compound  symmetry  case  functional  remark  result  measured
MoWTaP3  No. 38  -  DFT-LDA  -  average DOS within approximately ±0.4 eV of the Fermi level 0.411 states/eV per atom  -
AuLi3  No. 225  point defect Mg_Li (next to 8 Li), on 1 of 24 sublattice sites  r2SCAN meta-GGA  -  average DOS within approximately ±0.4 eV of the Fermi level 0.319 states/eV per atom  -
W2Nb2SSe7  No. 156  -  PBE+D3(BJ)  -  average DOS within approximately ±0.4 eV of the Fermi level 0.389 states/eV per atom  -
Ti2HfN3  No. 139  neutral point defect Ti_Hf, 30-site supercell  DFT-LDA  -  average DOS within approximately ±0.4 eV of the Fermi level 0.403 states/eV per atom  -
Re2W2S4TeSe3  No. 6  -  PBE+D3(BJ)  -  average DOS within approximately ±0.4 eV of the Fermi level 0.393 states/eV per atom  -
1T-TiSe2  -  neutral point defect Li_i, 27-site supercell  LDA (VWN)  -  average DOS within approximately ±0.4 eV of the Fermi level 0.363 states/eV per atom  -
tetrataenite (FeNi)  -  -  r2SCAN+rVV10  -  average DOS within approximately ±0.4 eV of the Fermi level 0.562 states/eV per atom; spin polarization around the Fermi energy -55.26 %; largest single-site spin moment (m_max) 2.900 μB  FeNi (alloy, Fm-3m): ordered moment = 2.6 μB (for Fe, neutron diffuse scattering)
TaHf2S5Se  No. 156  -  DFT (PBE)  -  average DOS within approximately ±0.4 eV of the Fermi level 0.239 states/eV per atom  -
BaGe2  No. 70  -  DFT (PBEsol)  -  average DOS within approximately ±0.4 eV of the Fermi level 0.366 states/eV per atom  -
orthorhombic PtSi(010) surface  No. 62  3.6 Å slab  DFT (PBEsol)  doubtful  average DOS within approximately ±0.4 eV of the Fermi level 0.539 states/eV per atom  -
Ge7C  P-43m  neutral C vacancy, 32-atom cell  RPBE  -  average DOS within approximately ±0.4 eV of the Fermi level 0.289 states/eV per atom  -
WNbSe2Te2  No. 187  neutral point defect V_W, 24-site supercell  rev-vdW-DF2  -  average DOS within approximately ±0.4 eV of the Fermi level 0.639 states/eV per atom  -
ordered Sn0.2Ge0.2Si0.6  No. 160  point defect Sb_Si (site 2 of 6), on 1 of 18 sublattice sites  r2SCAN+SOC  -  average DOS within approximately ±0.4 eV of the Fermi level 0.129 states/eV per atom  -
B2 RhAl  No. 221  -  DFT (PBEsol)  doubtful  average DOS within approximately ±0.4 eV of the Fermi level 0.300 states/eV per atom  -
AlNi12GeSi2  No. 139  -  DFT (PBE)  doubtful  average DOS within approximately ±0.4 eV of the Fermi level 0.648 states/eV per atom  -
BiSb3Te6  No. 8  neutral point defect V_Sb (site 2 of 3), 30-site supercell  DFT (PBEsol)  -  average DOS within approximately ±0.4 eV of the Fermi level 0.296 states/eV per atom  -
AlGaTi4C2  No. 187  neutral point defect V_Ga, 32-site supercell  AM05  -  average DOS within approximately ±0.4 eV of the Fermi level 0.471 states/eV per atom  -
HfTiN2  P3m1  Mo substituting for Hf (site 2 of 3), 1 in 12  rSCAN  -  average DOS within approximately ±0.4 eV of the Fermi level 0.354 states/eV per atom  -
MoW2N3  No. 187  point defect Sb_W, on 1 of 8 sublattice sites  r2SCAN meta-GGA  -  average DOS within approximately ±0.4 eV of the Fermi level 0.290 states/eV per atom  -
Se  No. 221  -  DFT (PBEsol)  -  average DOS within approximately ±0.4 eV of the Fermi level 0.494 states/eV per atom  -
rocksalt HfC  No. 225  -  DFT (PBEsol)  doubtful  average DOS within approximately ±0.4 eV of the Fermi level 0.141 states/eV per atom  -
ordered TiGe0.5Si1.5  No. 21  neutral point defect V_Ti (site 3 of 3), 24-site supercell  PW91  -  average DOS within approximately ±0.4 eV of the Fermi level 0.451 states/eV per atom  -
Pt2ZrSe3Te3  No. 8  -  vdW-DF2  -  average DOS within approximately ±0.4 eV of the Fermi level 0.259 states/eV per atom  -
ordered Ge0.25Si1.75C  No. 156  neutral point defect V_Si (site 6 of 7), 36-site supercell  DFT (PBE)  -  average DOS within approximately ±0.4 eV of the Fermi level 0.153 states/eV per atom  -
Heusler ZnNi2Ge  -  -  r2SCAN meta-GGA  -  average DOS within approximately ±0.4 eV of the Fermi level 0.468 states/eV per atom  -
MnP-type PdSi  -  point defect Sb_Si, on 1 of 16 sublattice sites  DFT (PBEsol)  -  average DOS within approximately ±0.4 eV of the Fermi level 0.291 states/eV per atom  -
ordered Ba0.5Sr0.5Si2  No. 164  -  DFT (PBE)  -  average DOS within approximately ±0.4 eV of the Fermi level 0.274 states/eV per atom  -
Ti2Zr2HfN5  No. 8  point defect O_N (next to 1 Hf, 1 Ti and 4 Zr), on 1 of 15 sublattice sites  r2SCAN+D3(BJ)-ATM  -  average DOS within approximately ±0.4 eV of the Fermi level 0.367 states/eV per atom  -
Zn3Ag3Ge2  No. 25  neutral point defect V_Zn (site 2 of 2), 32-site supercell  DFT (PBE)  doubtful  average DOS within approximately ±0.4 eV of the Fermi level 0.288 states/eV per atom  -
ordered Hf0.6Zr0.4N  No. 166  neutral point defect V_Hf (site 1 of 2), 30-site supercell  r2SCAN meta-GGA  -  average DOS within approximately ±0.4 eV of the Fermi level 0.244 states/eV per atom  -
NbTa2N3  No. 187  neutral point defect Nb_Ta, 24-site supercell  DFT (PBE)  -  average DOS within approximately ±0.4 eV of the Fermi level 0.086 states/eV per atom  -
Y2Pt2SnGe  P-4m2  -  r2SCAN meta-GGA  -  average DOS within approximately ±0.4 eV of the Fermi level 0.869 states/eV per atom; enthalpy of mixing ΔH_mix from the F-43m end members YPtSn and YPtGe 13.32 meV per atom  -